First-principles data

Crystal  Space group  Case  Theory  Remark  Result  experiment
TiCuH  P4/nmm, no. 129  -  r2SCAN  -  maximum on-site magnetic moment 0.32 Bohr magnetons; magnetization 0.00 T; abs(P(E_F)) 0.0 %; energy of the lowest non-ferromagnetic order relative to the ferromagnetic state -6.5 meV per magnetic atom  -
GaAlGe2Te2  P21/m, no. 11  -  a fit to the RPA's screening (on r2SCAN's bands)  -  screening wavenumber 1.14 Å⁻¹  -
epsilon-hafnium(II) hydride  -  -  r2SCAN  -  density ρ 11.59 g/cm³; crystal binding energy relative to isolated atoms 4.21 eV/atom; DOS at E_F 0.16 per eV per atom  density = 11.4 g/cm³ (tetragonal, 298 K)
HoTl  P4/mmm, no. 123  -  PBE  4f levels left out  calculated electronic band gap 0.00 eV  -
K3W4O13  I4/mmm, no. 139  -  r2SCAN  -  cell volume per atom 12.8 Å³ per atom  -
Tl2Hg3Ge2Te8  C2, no. 5  -  HSE06  -  calculated direct gap E_g^dir 1.36 eV  -
Na2Li2Si3O8  I-4, no. 82  -  DD-r2SCANH  -  minimum direct energy gap less the fundamental gap with the dielectric-dependent hybrid DD-r²SCANH 0.00 eV  -
Cd4GeSe6  Cc, no. 9  -  HSEsol  -  cell volume per atom 26.1 Å³ per atom  volume = 26.27 Å³/atom (293 K, diffraction)
Mg4ZnO5  C2/m  -  GW (G0W0 from r2SCAN)  -  calculated electronic band gap 6.48 eV  -
Pd3Sn7Sb2  P-3m1  -  PBE  -  density ρ 7.63 g/cm³; formation energy with respect to competing phases 24 meV atom⁻¹; crystal binding energy relative to isolated atoms 3.49 eV/atom; DOS at E_F 0.46 per eV per atom  -
KInP2  P21  -  r2SCAN+rVV10  -  formation enthalpy -0.46 eV/atom  -
Swarts reagent (SbF3)  Ama2, no. 40  -  r2SCAN+D4  -  cell volume per atom 15.9 Å³ per atom  volume = 16.76 Å³/atom (diffraction)
nickel(III) fluoride (NiF3)  P312, no. 149  -  PET-OMat, harmonic (on a structure that the potential relaxed and DFT didn't)  -  wavenumber of the lowest-lying q = 0 optical phonon computed with an ML potential (negative for an unstable mode) 150 cm-1; MLIP highest zone-center phonon frequency without the non-analytical correction 575 cm-1; MLIP-predicted frequency of the softest cell-doubling mode (negative for an unstable mode) 76 cm-1; most negative phonon frequency (MLIP, 0 if no imaginary modes) 0 cm-1; phonon ω_max (MLIP) 612 cm-1; MLIP-predicted mean phonon wavenumber 314 cm-1  -
Mn2TiTcO6  R3, no. 146  -  r2SCAN  -  cell volume per atom 10.9 Å³ per atom  -
CrAlGe  Fdd2, no. 43  -  PBE  -  density ρ 6.03 g/cm³; formation energy with respect to competing phases 5 meV atom⁻¹; crystal binding energy relative to isolated atoms 3.86 eV/atom; DOS at E_F 0.34 per eV per atom  -
MnS  P3m1  -  r2SCAN  -  maximum on-site magnetic moment 4.14 Bohr magnetons; magnetization 0.00 T; energy of the lowest non-ferromagnetic order relative to the ferromagnetic state -184 meV per magnetic atom  MnS (α, Fm-3m): ordered moment = 5 μB (for Mn, 4.2 K)
RuClF4  C2/m, no. 12  -  r2SCAN+rVV10  -  maximum on-site magnetic moment 1.49 Bohr magnetons; magnetization 0.00 T; energy of the lowest non-ferromagnetic order relative to the ferromagnetic state -11 meV per magnetic atom  -
C5H3O2N2Cl  P1, no. 1  -  r2SCAN+D4  -  formation enthalpy -0.06 eV/atom  -
elpasolite Rb2KCuF6  -  -  r2SCAN  -  formation enthalpy -2.58 eV/atom  -
Sr3Ga2Al2  Immm, no. 71  -  r2SCAN  -  formation enthalpy -0.40 eV/atom  -
Ruddlesden-Popper Sr2HfO4  I4/mmm, no. 139  -  r2SCAN  -  magnetization M 0.00 μ_B/atom  -
Tl4CrMoCl8  P4mm, no. 99  -  r2SCAN+U+rVV10  -  maximum on-site magnetic moment 3.36 Bohr magnetons; magnetization 0.00 T  -
KCd4Bi3  R-3m, no. 166  spin-paired calculation  r2SCAN  -  density ρ 6.99 g/cm³; crystal binding energy relative to isolated atoms 1.66 eV/atom; DOS at E_F 0.106 per eV per atom  -
caesium tetraiodoferrate(III) (CsFeI4)  Pnma, no. 62  -  r2SCAN+U+rVV10  -  formation enthalpy -0.79 eV/atom  -
SrPdPb  P-62m  -  r2SCAN  -  formation enthalpy -0.66 eV/atom  -
zinc thioindate (ZnIn2S4)  Cmc21, no. 36  -  PBE  -  formation enthalpy -0.51 eV/atom  -
CeMgF6  Fm-3m, no. 225  -  HSE06  -  calculated electronic band gap 5.25 eV  -
LiCaAs  P63/mmc, no. 194  -  HSE06  -  calculated direct gap E_g^dir 2.16 eV  -
K3Na2Mn5O10  Pmmn, no. 59  -  r2SCAN+U+rVV10  -  maximum on-site magnetic moment 3.31 Bohr magnetons; magnetization 0.00 T; energy of the lowest non-ferromagnetic order relative to the ferromagnetic state -64 meV per magnetic atom  -
Ag3Au5S4  P-1  -  r2SCAN+rVV10  -  cell volume per atom 21.3 Å³ per atom  -
phosphoric anhydride (P2O5)  R-3m, no. 166  -  r2SCAN+rVV10  -  modulus of elasticity in shear 68.5 GPa; E-modulus 163 GPa  P2O5 (amorphous): shear modulus = 12.1 GPa, Young's modulus = 31.3 GPa (293 K)
AuTe2Cl  Cmcm  -  r2SCAN+D4  -  density ρ 7.52 g/cm³; formation energy with respect to competing phases -42 meV atom⁻¹; DOS at E_F 0.06 per eV per atom  -